wurtzite mercury telluride / PET-OMat-S+D3(BJ) (machine-learned potential) / VRH shear modulus G 12.96 GPa / aggregate Young's modulus Y (VRH) 35.17 GPa / c11 58.92 GPa / c12 35.25 GPa / c13 27.28 GPa / c33 70.75 GPa [experiment: HgTe (F-43m): shear modulus = 14.6 GPa (290 K, Hill average from single-crystal stiffnesses), Young's modulus = 39.4 GPa (290 K, Hill average from single-crystal stiffnesses)]
Co3Al3Si (space group R-3m) / DFT (r2SCAN) / net spin moment 0.19 μ_B/atom
FeCo2Al3 (space group I4/mmm, no. 139) / PET-OMat-S (machine-learned potential) / heat of formation -0.53 eV atom⁻¹
AuRhO2 (space group R-3m, no. 166) / PBEsol+DMFT / calculated band gap 0.91 eV
MnFeCo2Ni4 (space group Pmm2, no. 25), -3% biaxial strain in the (001) plane / DFT (LDA) / density of states within about 0.2 eV of the Fermi energy 1.141 states/eV per atom / spin polarization around the Fermi energy -11.47 % / largest atomic spin magnetic moment 2.987 μ_B
Ba2OTe (space group P4/nmm, no. 129), -3% biaxial strain in the (001) plane, other dimensions held / SCAN0 / calculated lowest direct band-gap energy E_dir 3.437 eV / median energy of optical excitations 7.571 eV [experiment: unstrained Ba2OTe (P4/nmm): optical gap = 3.0 eV (approximate value)]
Sc2CuAgO4 (space group P-6m2) / DFT (LDA) / calculated lowest direct band-gap energy E_dir 2.393 eV
sodium antimony disulfide (space group P4/mmm, no. 123) / DFT-PBEsol / calculated band gap 0.00 eV [experiment: NaSbS2 (monoclinic, C2/c): band gap = 1.73 eV (powder, 300 K, UV-Vis diffuse reflectance)]